DFT (r2SCAN) predicts that MgZn2HgSe4 (No. 39) has an atomic volume of 25 Å3/atom.
DFT (PBEsol) predicts that KBaBi (No. 216) has a νH of 0.296, a vL (polycrystal) of 2.606 km/s, a vt (polycrystal) of 1.403 km/s and an elastic-constant Debye temperature TD of 129.2 K.
DFT (r2SCAN) predicts that Sr2Sc2Se5 (No. 46) has a ΔEf of -2.0 eV/atom.
hybrid DFT (HSE06) predicts that As2SeO6 (No. 68) has a calculated direct band gap of 2.601 eV and a median ħω of optical transitions of 6.481 eV.
DFT (r2SCAN) gives Co2NiCu (No. 11) (uniaxially strained by +1.5% along [100]) an atomic volume of 11 Å3/atom.
DFT (r2SCAN) predicts that LaScSi (No. 139) has a near-Fermi-level density of states (DOS, window half-width ≈ 0.2 eV) of 1.163 states/eV per atom.
DFT (PBEsol) gives Ti3Co4Pt (No. 166) (remark: without LO-TO splitting) a highest Γ-point phonon frequency of 325 1/cm.
optB88-vdW gives PtNi3 (I4/mmm) a near-Fermi-level density of states (DOS, window half-width ≈ 0.2 eV) of 1.592 states/eV per atom, a spin polarization near the Fermi level of -64.74 % and a largest local magnetic moment (spin contribution) of 0.674 μ_B.
DFT (r2SCAN) gives PdGeS (No. 29) a ΔEf of -0.5 eV/atom.
r²SCAN+rVV10 gives ScAuTe2 (No. 166) (at the lattice parameters of ScInTe2) a near-Fermi-level density of states (DOS, window half-width ≈ 0.2 eV) of 0.220 states/eV per atom and a mean Fermi speed of 3.434 10⁵ m/s.
r²SCAN+D3(BJ) predicts that SOCl2 (No. 14) (at 4 GPa) (remark: doubtful) has a hole effective mass (harmonic mean over directions) of 2.643 m_e.
hybrid DFT (HSE06) predicts that CaTiCl5 (No. 15) has an atomic volume of 27 Å3/atom.
BLYP gives PdPtCoTe6 (P312) a near-Fermi-level density of states (DOS, window half-width ≈ 0.2 eV) of 0.359 states/eV per atom.
DFT (PBEsol) gives Zr2NbB4 (No. 71) a ΔEf of -0.8 eV/atom.
rev-vdW-DF2 gives Ge2Bi2S5 (P-3m1) (+2.4% biaxial strain in the (0001) plane) a calculated band gap of 0.3 eV.
DFT-LDA gives cubic Laves phase UAl2 a near-Fermi-level density of states (DOS, window half-width ≈ 0.2 eV) of 1.837 states/eV per atom, a spin polarization near the Fermi level of 20.24 % and a largest local magnetic moment (spin contribution) of 1.261 μ_B.
DFT-LDA predicts that C18H4Cl4N4S4 (P-1) (at 2 GPa) (remark: doubtful) has an effective mass of electrons of 0.91 m_e.
AM05+U predicts that LiMgBN2 (I-4m2) has a C13 of 63.86 GPa, a C33 of 165.0 GPa, a C44 of 11.09 GPa, a νH of 0.361, a vL (polycrystal) of 7.960 km/s and a vt (polycrystal) of 3.708 km/s.
DFT (PBEsol) predicts that Pb3HfTi2O9 (Pm) (remark: doubtful) has an effective mass of electrons of 1.05 m_e.
CHGNet 0.3.0 (machine-learned potential) gives B2 LuZn (No. 221) an atomic volume of 21 Å3/atom. In experiments on it, the volume is 21.27 Å³/atom (diffraction).
HISS gives ScRe5 (No. 12) a calculated band gap of 0.0 eV.
DFT (PBEsol) predicts that CaC2 (No. 139) (-3.6% (110) biaxial strain, out-of-plane dimension fixed) has a calculated band gap of 0.8 eV.
DFT (PBEsol) gives AgIn8Bi2 (No. 12) ((100) biaxial strain, ε = -2.4%) a first-shell Bi bond distance (max.) of 3.789 Å and a strain perpendicular to the (100) plane of 5.147 %.
PET-OMat-S (machine-learned potential) gives Re3Ir (No. 221) ((001) biaxial strain, ε = +2%) an atomic volume of 15 Å3/atom.